First-principles data

We ran DD-RSH-CAM on AuSiAs (R3m) (+3% uniaxial strain along [11-20]) and found that its theoretical smallest direct gap is 1.866 eV.

When GaInKNaF6 (F-43m) is calculated with M06-SX, the theoretical smallest direct gap is 5.502 eV.

When ordered In0.8Al0.2P (I-4m2) is calculated with r2SCAN, the theoretical smallest direct gap is 1.453 eV. In the lab, In0.8Al0.2P (P63mc) shows a band gap of 1.8 eV (nanostructure, 300 K, broad cathodoluminescence peak assigned to the shell).

When Cd5PbSe6 (R3) is calculated with r2SCAN, the theoretical smallest direct gap is 1.521 eV.

When CdRbCl3 (P6_3/mmc) (+1.5% biaxial strain in the (10-10) plane) is calculated with r²SCAN+D3(BJ)-ATM+SOC, the theoretical smallest direct gap is 4.172 eV.

When Al2InN3 (P-3m1) (at 12 GPa) is calculated with HSE06, the theoretical smallest direct gap is 4.694 eV.

We ran MN15 on stannite ZnCu2GeTe4 and found that its theoretical smallest direct gap is 1.879 eV.

When Ga2Te5 (I4/m) (+2.4% uniaxial strain along [001], other dimensions held) is calculated with DD-r²SCANH+SOC, the theoretical smallest direct gap is 1.645 eV. When Ga2Te5 (I4/m) is measured, the smallest direct gap is 1.36 eV (film, optical absorption corrected for scattering).